DFT results

Calculations on Ba2CaNbO6 [No. 12] with GGA-PBEsol yield a lowest optical phonon at the zone centre (negative if imaginary) of 45.39 cm⁻¹. With HSE06, we obtain for HfYB4 [Pmmm] an elastic Debye temperature of 762.4 K. Calculations on CaMgAsCl [R-3m] with B3LYP yield a calculated band gap of 3.21 eV. Experiment gives unstrained Mn2CoIn (F-43m) a = 6.142 Å (polycrystal, powder XRD). Calculations on Mn2CoIn [F-43m] (-0.5% biaxial strain in the (111) plane) with r²SCAN (remark: not the ground state) yield a lattice constant a of 6.156 Å, a density of 8.077 g/cm³, a mean distance to the nearest neighbour of 2.658 Å, a shortest distance from In to its first shell of neighbours of 2.664 Å, a longest distance from In to its first shell of neighbours of 2.671 Å and a strain normal to the (111) plane of 0.310 %. Calculations on AgY4Ga3 [No. 123] with r²SCAN yield a density of states within about 0.2 eV of the Fermi level of 0.514 states/eV per atom. With PET-MAD-S 1.6 (machine-learned potential), we obtain for MgCd2HgS4 [No. 6] a lowest optical phonon at the zone centre (negative if imaginary) of 28.81 cm⁻¹. With PBEsol0, we obtain for CdGa2Se2 [No. 166] a volume of 26.5 Å³/atom. Calculations on ScHf4Ti [No. 38] (+2.4% (100) biaxial strain, out-of-plane dimension fixed) with r²SCAN yield a calculated band gap of 0.00 eV. With GGA-PBEsol, we obtain for HfZrMoRh [P4mm] a bulk modulus of 180 GPa. Calculations on Ge2O3 [R-3] with mBEEF (remark: doubtful: it includes the strain energy of another functional's geometry) yield a formation energy of -1.61 eV/atom. Calculations on BaCuScSe3 [No. 11] with GGA-PBEsol yield a lowest optical phonon at the zone centre (negative if imaginary) of 49.06 cm⁻¹, a mean lattice thermal conductivity at 300 K of 1.996 W/(m K) and a mean lattice thermal conductivity at 300 K with a single isotope of each element of 2.008 W/(m K). Calculations on VCu3 [No. 221] with RPA@PBEsol (remark: doubtful: it includes the strain energy of another functional's geometry) yield a formation energy of 0.24 eV/atom.